Simulation summary

Crystal & Space group & System & observed & Functional & Remark & Result \\
\hline
orthorhombic Mo1 O12 W3 & #47 & (010) in-plane biaxial strain of +1.6%, no out-of-plane cell relaxation & - & vdW-DF & - & computed smallest direct gap 0.268 eV \\
SbGa3Se4Te2 & Cm & +0.8% uniaxial strain along [100] & - & GW (G0W0@PBEsol) & - & computed smallest direct gap 1.834 eV \\
MgTlO6Br & P312 & on the lattice of MgTlO6I & - & TASK & doubtful: the gap is so narrow that the bands may be crossed or inverted & computed smallest direct gap 0.337 eV \\
CaAgAs & P63mc & - & - & DFT (r2SCAN) & - & computed smallest direct gap 0.234 eV \\
Mn4Si7 & P-4c2 & -1.6% uniaxial strain along [001] & Mn4Si7 (P-4c2): smallest direct gap 0.9 eV (film, optical absorption) & LAK & - & computed smallest direct gap 1.177 eV \\
rhombohedral Cd6 Pb1 S3 Se4 & #160 & - & - & hybrid DFT (HSE06) & - & computed smallest direct gap 1.034 eV \\
Au2BiScSe4 & Amm2 & - & - & hybrid DFT (HSE06) & - & computed smallest direct gap 0.885 eV; median energy of the optical transitions 3.409 eV \\
rhombohedral Ga4 S1 Se1 Te2 & #160 & - & - & HSE06+D3(BJ) & - & computed smallest direct gap 1.220 eV; hole mass (harmonic mean over directions) 0.254 m_e; shear modulus (Hill average) 23.41 GPa; Young's modulus (Hill average) 57.63 GPa; elastic constant C11 97.96 GPa; elastic constant C12 25.15 GPa \\
Mg5BeS3Se3 & P3m1 & - & - & DFT (PBEsol) & - & computed smallest direct gap 2.705 eV \\
monoclinic Al1 Bi1 S1 & #12 & - & - & MS1 & - & computed smallest direct gap 0.904 eV \\
NiMoF6 & R-3 & +2.4% uniaxial strain along [0001], other dimensions held & - & hybrid DFT (HSE06) & - & computed smallest direct gap 2.351 eV; largest spin moment on one atom 1.810 μB; energy relative to the unstrained cell 2.002 meV/atom; uniaxial stress, positive in tension 1.992 GPa \\
orthorhombic C2 N2 Te3 & #62 & +2.4% biaxial strain parallel to (100) & - & HSE06+D3(BJ) & - & computed smallest direct gap 2.380 eV \\
Li2MgSnTe4 & I-4 & - & - & hybrid DFT (HSE06) & - & computed smallest direct gap 2.214 eV; hole mass (harmonic mean over directions) 0.457 m_e \\
orthorhombic Al2 Ga3 In1 N6 & #21 & (001) in-plane biaxial strain of -3%, no out-of-plane cell relaxation & - & GW (G0W0@PBEsol) & - & computed smallest direct gap 3.345 eV \\
triclinic Ge1 O6 Si1 Sn1 & #1 & +0.8% biaxial strain parallel to (010) & - & DFT (r2SCAN) & - & computed smallest direct gap 3.774 eV \\
ZnGa2Se4 & Fd-3m & -3% uniaxial strain along [110] & unstrained ZnGa2Se4 (defective stannite, I-42m): band gap 2.44 eV (single crystal, 0 K, temperature-dependent optical absorption) & DFT (PBEsol) & - & computed smallest direct gap 0.500 eV \\
rhombohedral Hg3 Mg1 Se1 Te3 & #160 & - & - & hybrid DFT (HSE06) & - & computed smallest direct gap 0.455 eV \\
orthorhombic Cs3 I4 K1 & #65 & - & - & hybrid DFT (HSE06) & - & computed smallest direct gap 4.790 eV \\
tetragonal PtS & - & - & optical gap 1.4 eV (at an unstated temperature, by diffuse reflectance) & DFT (LDA) & - & computed smallest direct gap 0.461 eV \\
alpha-PbO & P4/nmm & -1% uniaxial strain along [100] & unstrained PbO (P4/nmm): smallest direct gap 2.84 eV (300 K, optical absorption) & MN15 & - & computed smallest direct gap 4.939 eV \\
β-Al2TiO5 & Cmcm & -1.2% biaxial strain in the (001) plane & - & hybrid DFT (HSE06) & - & computed smallest direct gap 5.038 eV \\
trigonal Nb2 Pd3 S8 & #164 & - & - & B1WC & - & computed smallest direct gap 2.342 eV \\
trigonal Sc4 Sn1 Te7 & #164 & - & - & hybrid DFT (HSE06) & - & computed smallest direct gap 1.362 eV \\
rhombohedral Hg2 Pb3 S5 & #160 & - & - & TM & - & computed smallest direct gap 0.755 eV \\
RaPb2P2 & P-3m1 & - & - & DFT (PBEsol) & doubtful: the gap is so narrow that the bands may be crossed or inverted & computed smallest direct gap 0.432 eV \\
triclinic C$_{11}$H$_{17}$NO$_3$ & #1 & P = 2 GPa & - & HSE06+D3(BJ) & - & computed smallest direct gap 5.813 eV \\
triclinic C$_4$H$_6$N$_4$O$_3$S$_2$ & #2 & -1% biaxial strain parallel to (100) & - & mBEEF & - & computed smallest direct gap 3.746 eV \\
monoclinic P1 S2 & #5 & - & - & HSE06+D3 & - & computed smallest direct gap 3.240 eV \\
monoclinic C$_4$H$_9$P$_7$ & #11 & - & - & rVV10 & - & computed smallest direct gap 1.617 eV \\
hexagonal La2O2S & P-3m1 & - & - & hybrid DFT (HSE06) & - & computed smallest direct gap 4.416 eV \\
HgPb4S3Se2 & I4/mmm & - & - & DFT (LDA) & doubtful: the gap is so narrow that the bands may be crossed or inverted & computed smallest direct gap 0.578 eV \\
monoclinic F3 In2 P3 Sc2 & #5 & uniaxial strain ε = +1.5% along [010] & - & GW (G0W0@PBE) & - & computed smallest direct gap 1.415 eV \\